Computed values

| formula | symmetry | experimental value | functional | average volume per atom [Å^3/atom] |
|---|---|---|---|---|
| KAlO2 | I-42d | KAlO2 (Pbca): volume = 14.35 Å³/atom (300 K, diffraction) | r2SCAN meta-GGA | 14.3 |
| Cu2SrNaP2 | Pnnm | - | r2SCAN meta-GGA | 19.8 |
| Rh2MnTh | Fm-3m | - | r2SCAN meta-GGA | 18.6 |
| MoScC2 | P63/m | - | r2SCAN meta-GGA | 11.1 |